Calculations on NaTl$_{4}$ (space group Immm) with r2SCAN yield a formation energy per atom of -0.06 eV per atom.

Calculations on YRuP (space group P4/nmm) with PBEsol yield a density of 6.97 g/cc and a N(E$_{F}$) of 0.58 per eV per atom.

Calculations on trigonal Bi₃IrRh₂Zr₃ (space group No. 156) with r²SCAN+rVV10 yield an electron effective mass of 0.46 m₀.

With the Bethe-Salpeter equation (on r²SCAN's bands), we obtain for scheelite-type strontium molybdate(VI) (space group I4$_{1}$/a) a lowest singlet exciton binding energy from the Bethe–Salpeter equation of 1.896 eV, a splitting between the lowest singlet and the lowest bright exciton of 389 meV, a total oscillator strength density of the lowest-lying bright exciton of 0.27 per nm³, an oscillator strength of the first bright exciton along its strongest polarization direction of 0.8 per nm³ and an E(S$_{1}$) − E(T$_{1}$) of 266.5 meV.

Calculations on RbBeSb (space group C2/m) with HSE06 yield an average volume per atom of 31.8 Å³ per atom.

With r²SCAN, for the best-conducting or the mean polarisation, we obtain for Ca2Cu12Al5 (space group R-3m) a lowest plasmon resonance energy (max-conductivity or avg. polarization) of 13.45 eV.

With PBEsol, we obtain for TiTa$_{2}$C$_{2}$ (space group R$\bar{3}$m) a resistivity ρ at 300 K of 16.2 uOhm cm.

Calculations on Lu$_{8}$Os$_{3}$O$_{12}$F$_{24}$ (space group P$\bar{4}$m2) with r2SCAN yield an electronic dielectric constant of 2.26, a frequency of the lowest-lying optic mode at the zone centre of 28 cm^-1 and a maximum zone-center phonon frequency with LO-TO splitting of 1035 cm^-1.

Calculations on BaPd2P2 (space group P4/mmm) with r²SCAN+rVV10 yield a spectral bandwidth of optical hyperbolicity of 0.00 eV, a chroma C* of 2, a color coordinate L* of 64, a CIE a* of -1, a b* color value (+ yellow, − blue) of 1 and a minimum plasma energy over polarizations of 3.55 eV.

Calculations on Rh$_{2}$AgSn (space group Fm$\bar{3}$m) with isotropic Eliashberg theory in PBEsol yield a superconducting transition temperature from isotropic Eliashberg theory of 0.0 K.

Calculations on Sc$_{4}$NCl$_{6}$ (space group Pbam) with r²SCAN+rVV10 yield a density of 2.83 g/cc, a formation energy with respect to competing phases of 6 meV/atom, an E$_{coh}$ per atom of 5.00 eV per atom and a N(E$_{F}$) of 0.40 per eV per atom.

Calculations on PaRuGa2 (space group Cmcm) with r2SCAN yield a formation energy per atom of -0.57 eV per atom.

Calculations on Li$_{2}$CrO$_{3}$ (space group C2/m) with r²SCAN+U yield a formation energy per atom of -2.23 eV per atom.

With r2SCAN, we obtain for CaGaAl (space group P-6m2) a formation energy per atom of -0.44 eV per atom.

With r2SCAN, we obtain for hafnium(III) nitride (space group P6$_{3}$/mmc) an average volume per atom of 12.1 Å³ per atom. Experimentally, HfN (Fm-3m) has a volume of 11.53 Å³/atom (diffraction).

With r2SCAN, we obtain for rhodium orthovanadate (space group Cmcm) an average volume per atom of 12.0 Å³ per atom.

With r2SCAN, we obtain for barium monoferrite (BaFe$_{2}$S$_{4}$) a net spin moment of 0.00 Bohr magnetons per atom.

Calculations on SrSn$_{2}$As$_{2}$ (space group R$\bar{3}$m) with r²SCAN+rVV10 yield an average volume per atom of 27.5 Å³ per atom. As measured, SrSn2As2 (R-3m) has a volume of 27.27 Å³/atom (diffraction).

Calculations on hafnium trisulphide (space group P2$_{1}$/m) with r²SCAN+D3 yield a density of 5.59 g/cc. In the lab, HfS3 (P21/m) shows a density of 5.7 g/cm³.

Calculations on YRh3Ga2 (space group P6/mmm) with r²SCAN+rVV10 yield a largest plasma energy ħω_p along any direction of 7.69 eV and a difference between the maximum and minimum plasma frequencies of 4.88 eV.

With r2SCAN, we obtain for CaB2S4 (space group R3c) a net spin moment of 0.00 Bohr magnetons per atom.

Calculations on Pb$_{2}$MgReO$_{6}$ (space group Fm$\bar{3}$m) with r²SCAN, from the optical spectrum yield a ħω_p (Drude) of 2.34 eV.

With r²SCAN+rVV10, we obtain for CuHgSBr (space group Pna2$_{1}$) a net spin moment of 0.00 Bohr magnetons per atom.

Calculations on CsRbS (space group Pnma) (gap: HSE06, wavelength: 589, thickness: 500) with r²SCAN+rVV10 yield a computed E$_{P}$ at the smallest direct gap of 0.00 eV.

Calculations on distorted 1T-niobium(IV) telluride with r²SCAN+rVV10 yield an integrated solar absorptance A$_{sol}$ of an optically flat surface of 55 % and a redness minus yellowness (a* − b*) of 0.00.

Calculations on AlSiF7 (space group Imma) (temperature: 300) with r2SCAN yield a max. principal κ$_{L}$ (300 K, BTE, r2SCAN) of 6.52 W/(m K), a minimum over directions of the r2SCAN lattice thermal conductivity (LTC) at 300 K of 2.28 W/(m K), a lattice thermal conductivity anisotropy κ$_{max}$/κ$_{min}$ at 300 K (r2SCAN) of 2.9, an isotopically pure average lattice thermal conductivity at 300 K (r2SCAN, BTE) of 4.63 W/(m K), a mean relative phonon linewidth at 300 K (r2SCAN) of 1.8 % and a r2SCAN BTE coherent share of κ$_{lat}$ at 300 K of 12 %.

Calculations on LiBiS$_{2}$ (space group R$\bar{3}$m) with r2SCAN yield a maximum electron or hole effective mass over all directions of 17.36 m₀.

Calculations on NaLiZnS$_{2}$ (space group P3m1) with r2SCAN yield an electron effective mass of 0.25 m₀.

Calculations on MgPd2Sn (space group P63/mmc) with r2SCAN yield an integrated solar absorptance A$_{sol}$ of an optically flat surface of 31 %, a LSPR quality factor −ε′/ε″ (λ = 633 nm) of 0.30, a reflectance at 633 nm of 54 %, a luminous transmittance in daylight (10 nm film) of 36 %, a reflectance difference between polarizations at 633 nm of 13 points and a principal plasma energy ratio ħω_p,mid/ħω_p,max of 1.

With r2SCAN, we obtain for K2NiF4-type rubidium tetrafluorozincate an electronic dielectric constant of 2.20, a frequency of the lowest-lying optic mode at the zone centre of 79 cm^-1 and a maximum zone-center phonon frequency with LO-TO splitting of 424 cm^-1.

With r2SCAN, we obtain for vuagnatite (CaAlSiO$_{4}$(OH)) a maximum thickness-mode coupling k_t² for longitudinal bulk acoustic waves of 0.1 %, a largest d$_{33}$ over all crystal orientations of 0.6 pC/N, a highest longitudinal piezoelectric stress constant of 0.11 C/m², a maximum e$_{31}$,f of 0.22 C/m², a g$_{33}$,max of 8.3 mV m/N and a maximum energy harvesting figure of merit e$_{31}$,f²/ε of 0.6 GPa.

Calculations on SrTl$_{7}$ (space group Fm$\bar{3}$m) with PBEsol yield a density of 10.95 g/cc and a N(E$_{F}$) of 0.55 per eV per atom.